Calculated properties

Within DFT (LDA), LaAl2Si2 [P-3m1] (in the MgAl2Si2 lattice) is found to have a N(E) within ~0.2 eV of E_F of 0.349 states/eV per atom.
AlHfBi [P4/nmm] (in the MgHfBi lattice) was studied in DFT-PBEsol, where its N(E) within ~0.2 eV of E_F equals 0.406 states/eV per atom.
Within mBEEF, LaMg3 [P63/mmc] is found to have a N(E) within ~0.2 eV of E_F of 0.935 states/eV per atom.
Cu2Sn3 [P-3m1] was studied in rMS-RPBEl, where its N(E) within ~0.2 eV of E_F equals 0.392 states/eV per atom.
TiNb2Mo3 [Amm2] was studied in WC, where its N(E) within ~0.2 eV of E_F equals 0.999 states/eV per atom.
Within hybrid DFT (HSE06), PbCdSn2Sb4 [I-4] is found to have a N(E) within ~0.2 eV of E_F of 0.177 states/eV per atom.
Ta5V [P4/mmm] (+3% strain applied along the [110] axis) was studied in HISS, where its N(E) within ~0.2 eV of E_F equals 1.019 states/eV per atom, its E_strain equals 6.171 meV/atom and its stress along the uniaxial loading direction (positive for tension) equals 4.204 GPa.
PtPd [P-6m2] was studied in DFT-PBEsol, where its N(E) within ~0.2 eV of E_F equals 2.007 states/eV per atom, its mean Fermi speed equals 2.795 10⁵ m/s, its direction-averaged ω_p equals 6.427 eV, its in-plane Drude plasma frequency equals 7.086 eV, its ħω_p,c equals 4.849 eV and its orientation-averaged ρλ product equals 4.778 10⁻¹⁶ Ω m².
Nb2Pd2LiAg [Amm2] (on the lattice of Zr2Pd2LiAg) was studied in DFT (r2SCAN), where its N(E) within ~0.2 eV of E_F equals 0.738 states/eV per atom.
ZrAuAl [P-6m2] was studied in r2SCAN+rVV10, where its N(E) within ~0.2 eV of E_F equals 0.526 states/eV per atom, its mean Fermi speed equals 4.642 10⁵ m/s, its direction-averaged ω_p equals 4.299 eV, its in-plane Drude plasma frequency equals 3.723 eV, its ħω_p,c equals 5.267 eV and its orientation-averaged ρλ product equals 14.23 10⁻¹⁶ Ω m².
Within DFT-PBEsol, NiAlGe [F-43m] (pressurized to 4 GPa) is found to have a N(E) within ~0.2 eV of E_F of 0.331 states/eV per atom and a mean Fermi speed of 9.137 10⁵ m/s.
Ta2Si [I4/mcm] was studied in optB88-vdW, where its N(E) within ~0.2 eV of E_F equals 0.591 states/eV per atom.
HfNb2Mo3 [Cmmm] was studied in HSEsol, where its N(E) within ~0.2 eV of E_F equals 0.711 states/eV per atom.
Within WC, Ta2GaB [R3m] (in the Ta2GaC lattice) is found to have a N(E) within ~0.2 eV of E_F of 0.296 states/eV per atom and a mean Fermi speed of 5.184 10⁵ m/s.
Within hybrid DFT (HSE06), FeGaGe [F-43m] is found to have a N(E) within ~0.2 eV of E_F of 0.702 states/eV per atom and a mean Fermi speed of 5.436 10⁵ m/s.
As measured, FeGe2 (I4/mcm) at ambient pressure has an ordered moment of 1.2 μB (for Fe). FeGe2 [I4/mcm] (at 9 GPa) was studied in PBEsol+SOC, where its N(E) within ~0.2 eV of E_F equals 0.480 states/eV per atom, its largest single-site spin moment (m_max) equals 1.137 μ_B and its maximum absolute m_orb over all atomic sites equals 0.020 μ_B.